DFT results

Within PBE+D3, Ba5In4Te4S7 (space group Imm2) is found to have a heat of formation of -1.35 eV atom⁻¹.
HfGeO4 (space group I41/a) was studied in r2SCAN0, where its heat of formation equals -2.89 eV atom⁻¹.
Experiment gives HgSO4 (Pmn21) a formation enthalpy of -707.4 kJ/mol (powder, standard thermochemical table). HgSO₄ (mercuric sulfate) (space group Pmn2₁, No. 31) was studied in r²SCAN, where its heat of formation equals -1.14 eV atom⁻¹.
Experiment gives CuInTe2 (I-42d) a formation enthalpy of -0.2775 eV/atom. Within vdW-DF2, CuInTe₂ (copper indium telluride) (space group I4̄2d, No. 122) is found to have a heat of formation of -0.30 eV atom⁻¹.
Experimentally, CuWO4 (P-1) has a formation enthalpy of -1105 kJ/mol (298 K). Within LDA, triclinic CuWO4 (space group P-1) is found to have a heat of formation of -1.87 eV atom⁻¹.
Within r2SCAN, corrected for spin-orbit coupling, CsSbS₂ (space group P2₁/c, No. 14) is found to have a heat of formation of -0.87 eV atom⁻¹.
Experimentally, Fe2TiO4 (spinel, Fd-3m) has a formation enthalpy of -1501.2 kJ/mol, or -2.2227 eV/atom (298 K). Fe2TiO4 (space group Imma) was studied in r²SCAN, where its heat of formation equals -2.17 eV atom⁻¹.
Al₂₀V₂La (space group Fd3̄m, No. 227) was studied in vdW-DF2, where its heat of formation equals -0.22 eV atom⁻¹.